DFT results

| Crystal | Space group | Case | lab value | Functional | Result |
|---|---|---|---|---|---|
| SnIF | P21 | - | - | r2SCAN meta-GGA | shear elastic modulus 6 GPa; modulus of elasticity in tension 15 GPa |
| Sc3HfRh4SbTe3 | P-42m | - | - | r2SCAN+rVV10 | atomic volume 20.4 Å³ per atom |
| zircon-type YPO4 | - | - | volume = 11.90 Å³/atom (diffraction) | r2SCAN meta-GGA | atomic volume 12.0 Å³ per atom |
| Au3Sn2Si3P6 | I-43m | (1 1 0) facet | - | r2SCAN meta-GGA | surface energy 0.76 J/m^2 |
| Ir2Pt3P10 | P21/c | temperature: 300 | - | r2SCAN meta-GGA | lattice thermal conductivity along the most conductive direction at 300 K (BTE, r2SCAN) 49.67 W/(m·K); κ_L (avg., isotopically pure, 300 K, r2SCAN-BTE) 42.94 W/(m·K); fractional four-phonon contribution to the inverse lifetime of heat-carrying phonons at 300 K from Boltzmann transport theory at the r2SCAN level 2.0 %; cutoff MFP giving half of the total lattice thermal conductivity at 300 K by the BTE with the r2SCAN meta-GGA 233.1 nm; κ_ph,a (300 K, r2SCAN BTE) 30.97 W/(m·K); κ_L along b at 300 K (r2SCAN, phonon BTE) 49.67 W/(m·K) |
| Ba4CaTiNb2O12 | R-3m | - | - | r2SCAN meta-GGA | shear elastic modulus 83 GPa; modulus of elasticity in tension 208 GPa |
| rutile HfO2 | P4_2/mnm | - | HfO2 (P21/c): volume = 11.53 Å³/atom (diffraction) | DFT (PBEsol) | atomic volume 12.5 Å³ per atom |
| ordered InTe0.125S0.875 | R3m | - | - | r2SCAN+rVV10 | calculated E_P at the smallest direct gap 2.28 eV |